rocksalt aluminum arsenide, biaxial ε∥ = +3%, (001) plane | PBE | volume: 20 Å³/atom; vs experiment: unstrained AlAs (F-43m): volume = 22.67 Å³/atom (diffraction)
Cu2As2S3TeSe2 (Cm) | PBE | volume: 26 Å³/atom
EuSrVO4 (I4mm) | PBEsol | volume: 13 Å³/atom
InGa3N4 (Amm2) | GFN1-xTB (tight binding) | volume: 14 Å³/atom
Ga3P2As (Cc) | PBEsol | volume: 21 Å³/atom
tetragonal barium titanate, biaxial ε∥ = +1.5%, (001) plane | rigid-ion Morse (force field) (remark: doubtful) | volume: 13 Å³/atom; vs experiment: unstrained BaTiO3 (P4mm): volume = 12.81 Å³/atom (298 K, diffraction)
thortveitite-type cadmium pyrovanadate, biaxial ε∥ = -3.6%, (001) plane | PET-MAD-S 1.6 (machine-learned potential) | volume: 14 Å³/atom; vs experiment: unstrained Cd2V2O7 (P-1): volume = 12.79 Å³/atom (296 K, diffraction)
tetragonal tungsten disilicide (I4/mmm) | AM05 | volume: 13 Å³/atom; vs experiment: volume = 13.48 Å³/atom (diffraction)
SnCSi2Se8 (P3m1) | SevenNet-l3i5 (machine-learned potential) | volume: 52 Å³/atom
Au2Ga2SeTe3 (Fmm2) | PET-MAD-S 1.6 (machine-learned potential) (remark: doubtful: it relaxed to a cell whose proportions differ from the given one's by over 8%) | volume: 25 Å³/atom
Al2NP (P3m1) | PBE+D4 | volume: 15 Å³/atom
InNa3Se2 (Pmmm), external pressure of 2 GPa | PBE (remark: doubtful: the k-mesh, or the interpolation on it, may be too coarse) | volume: 29 Å³/atom